First-principles data

Formula  Symmetry  System  observed  Functional  Remark  Highest zone-center phonon [cm⁻¹]
trigonal Te  P3121  -1% biaxial strain in the (0001) plane  unstrained Te (P3221): highest zone-centre phonon = 142 cm⁻¹ (Raman)  PBE+D3(BJ)  without LO-TO splitting  126
InGaAsSb  Pmm2  on the lattice of InAlAsSb  -  PBEsol  without LO-TO splitting  222
Zr₂Si₂SO₇  #8  -  -  SevenNet-l3i5 (machine-learned potential)  without LO-TO splitting  964
BaNa2S2  P-3m1  -  -  PBEsol  without LO-TO splitting  220
LuOBiS₂  #129  -  -  PBE+D3(BJ)  without LO-TO splitting  525
ThHf₂O₆  #12  -  -  r2SCAN  without LO-TO splitting  729
gallium monophosphide (GaP)  #205  -  GaP (F-43m): highest zone-centre phonon = 364.8 cm⁻¹ (far-infrared ellipsometry)  PET-OMAD-S (machine-learned potential)  without LO-TO splitting  363
LiCuIBr  #156  -  -  r2SCAN  without LO-TO splitting  290
ordered HfGe₀.₅Si₀.₅O₄  #82  -  -  MACE-MPA-0 (machine-learned potential)  without LO-TO splitting  805
WAl2  Fm-3m  on the lattice of TaAl2  -  PBE  without LO-TO splitting  243
hcp metallic silver  #194  -  -  revPBE+D3(BJ)  without LO-TO splitting  198
InGaAs2  P3m1  -  -  LDA  without LO-TO splitting  252
PtInGa  F-43m  -  -  PET-OMAD-S (machine-learned potential)  without LO-TO splitting  160
NiGeC  #216  -  -  MACE-MPA-0 (machine-learned potential)  without LO-TO splitting  246
β-strontium carbodiimide  #166  -  -  optB88-vdW  without LO-TO splitting  1984
ordered Ge₀.₅Si₀.₅O₂  #65  under uniaxial strain of -2% in the [001] direction  -  rigid-ion Morse (force field)  without LO-TO splitting  1011